Y2RhSi2 [P4/mbm], (100) surface, 13.0 Å film; DFT-PBEsol; work function φ: 3.44 eV
β′-molybdenum trioxide, Mo-site Au (6-fold site), substitution level 1/8; WC (remark: doubtful); calculated widest DOS gap near the Fermi level EF: 0.584 eV; vs measured: undoped MoO3 (Pnma): optical gap = 3.05 eV (direct edge, optical spectra)
CoBa2Ge2O7 [No. 113]; r2SCAN+rVV10; highest spin magnetic moment among all atomic sites: 2.549 Bohr magnetons; vs measured: ordered moment = 2.7 μB (melilite type, orthorhombic Cmm2 description, single crystal, for Co, 4 K, spherical neutron polarimetry)
Ga5Sr [No. 191], (11-20) surface plane, slab thickness = 11.4 Å; PET-OMAD-S (machine-learned potential); surface energy σ: 0.66 J/m^2
ZrHfSbAs [No. 164], (11-20) surface plane, slab thickness = 9.7 Å; DFT-r2SCAN; work function φ: 4.00 eV
V4PdS8 [I-4m2], neutral S vacancy (3-fold site), 26-atom cell; DFT-r2SCAN (remark: doubtful: the cell, or its vacuum, may be too small for this result); N(E) within ~0.4 eV of EF: 0.711 states/eV per atom
CaAu3Sn3 [P21/m]; rMS-RPBEl; N(E) within ~0.4 eV of EF: 0.399 states/eV per atom
ZnPt2MgSr [No. 119], Sr-site Y, substitution level 1/5; PET-OMAD-S (machine-learned potential); substitution energy E_sub: -0.53 eV
Hg2SeTe [Pmn21], (110) surface, 12.0 Å film; DFT-PBEsol (remark: doubtful: the cells may differ in a second way, such as a distortion that only some of them made, so their differences needn't come from the stated change); E_vac − E_CBM: 4.55 eV
Al6CoRu5 [No. 65]; DFT-PBEsol; N(E) within ~0.4 eV of EF: 0.740 states/eV per atom
AgCa2 [No. 62]; PET-OMAD-S (machine-learned potential); lowest zone-center optical phonon frequency (negative if imaginary): 30.60 cm⁻¹
Ti2SiSb3 [No. 115], Sb-site Bi (9-fold site), substitution level 1/12; rMS-RPBEl; N(E) within ~0.4 eV of EF: 0.404 states/eV per atom
ScY3O6 [No. 148], Sc-site Ge (site 1 of 2), substitution level 1/4; r2SCAN+rVV10; total spin moment ms of the cell: 1 Bohr magnetons; highest spin magnetic moment among all atomic sites: 0.278 Bohr magnetons
Ga5Mg2 [No. 139], neutral Ga-on-Mg antisite, 28-atom supercell, Mg-rich conditions; optPBE-vdW (remark: doubtful: it includes the strain energy of another functional's geometry); defect formation enthalpy ΔHf: 0.94 eV
MnCuCs2Cl6 [No. 139], (100) surface plane, slab thickness = 3.6 Å; HISS; highest spin magnetic moment among all atomic sites: 3.898 Bohr magnetons
Al3NiTi12 [No. 123]; BEEF-vdW; N(E) within ~0.4 eV of EF: 1.289 states/eV per atom